| Compound | Space group | Case | experiment | Functional | Remark | Result |
|---|---|---|---|---|---|---|
| TaRhPt | #40 | - | - | r²SCAN | - | ρ_calc 17.00 g cm⁻³; E_compound − E_competing phases 61 meV per atom; energy of cohesion 7.02 eV atom⁻¹; DOS at EF 0.54 per eV per atom |
| Cs2KLaP2 | #72 | - | - | r²SCAN | - | volume per atom 39.5 A^3/atom |
| Y2Rh3Ge5 | Ibam | - | - | r²SCAN | the magnetic order is undecided | magnetic moment per atom 0.01 μB/atom |
| SrCa(BH4)3F | #20 | - | - | r²SCAN | - | ρ_calc 1.75 g cm⁻³; energy of cohesion 3.54 eV atom⁻¹ |
| Tl2Mn3Cl8 | R-3m | - | - | r²SCAN+U+rVV10 | - | ρ_calc 3.99 g cm⁻³; E_compound − E_competing phases 43 meV per atom |
| ilmenite-type CuVO3 | #148 | - | - | HSE | - | calculated smallest direct band-gap energy Eg,dir 1.46 eV |
| TiVRuGa | #216 | - | - | r²SCAN | - | volume per atom 14.3 A^3/atom |
| TlBr2 | I41/a | - | - | r²SCAN+rVV10 | - | ρ_calc 5.73 g cm⁻³; E_compound − E_competing phases -4 meV per atom; energy of cohesion 2.48 eV atom⁻¹ |
| Ar2P2S5 | #82 | - | - | r²SCAN+rVV10 | - | enthalpy of formation -0.17 eV atom⁻¹ |
| Tl2GeTe5 | I4/mcm | no spin | Tl2GeTe5 (P4/mbm): band gap = 0.17 eV (Seebeck curve shape) | r²SCAN+rVV10 | - | calculated E_gap 0.00 eV |
| NiMoO3 | #161 | - | - | r²SCAN+U | - | volume per atom 10.8 A^3/atom |
| Zr13Co8Au6Sn13 | #146 | - | - | r²SCAN | the magnetic order is undecided | largest local moment 1.85 Bohr magnetons; saturation magnetic polarisation Js 0.00 T; magnetic energy difference ΔE = E_other − EFM (lowest-energy other order) -1 meV per magnetic atom |
| CNCl | #59 | - | - | r²SCAN+D4 | - | E_latt 43.7 kJ/mol; E_latt (no dispersion correction) 30.0 kJ/mol |
| KNaWO2F4 | #129 | - | - | HSE | - | calculated E_gap 4.07 eV |
| wurtzite MnSe | - | - | MnSe (Fm-3m): cohesive energy = 680 kJ/mol (heats of formation); MnSe (cubic, Fm-3m): density = 5.35 g/cm³ | r²SCAN+rVV10 | - | ρ_calc 4.52 g cm⁻³; energy of cohesion 3.99 eV atom⁻¹ |
| La2WO6 | #121 | - | La2WO6 (Pmn21): volume = 15.04 Å³/atom (298 K, diffraction) | HSE | - | volume per atom 16.6 A^3/atom |
| CoPS | #29 | - | - | a fit to the RPA's screening (on r²SCAN's bands) | - | reciprocal screening length 1.45 Å⁻¹ |
| LiPt2 | #227 | - | - | r²SCAN | - | ρ_calc 13.14 g cm⁻³; E_compound − E_competing phases 74 meV per atom; energy of cohesion 4.78 eV atom⁻¹; DOS at EF 0.35 per eV per atom |
| Rb2AlHF4 | #123 | - | - | r²SCAN | - | volume per atom 17.7 A^3/atom |
| Ni6SnSb | #25 | - | - | r²SCAN | - | enthalpy of formation -0.11 eV atom⁻¹ |
| NbNI | #59 | - | - | r²SCAN+rVV10 | - | magnetic moment per atom 0.00 μB/atom |
| Mg2AsN3 | #36 | - | - | r²SCAN | - | enthalpy of formation -0.66 eV atom⁻¹ |
| Li2CoO3 | #12 | - | - | r²SCAN+U+rVV10 | - | magnetic moment per atom 0.00 μB/atom |
| LiMnOF2 | #9 | - | - | r²SCAN | - | largest local moment 3.19 Bohr magnetons; saturation magnetic polarisation Js 0.00 T; magnetic energy difference ΔE = E_other − EFM (lowest-energy other order) -2.4 meV per magnetic atom |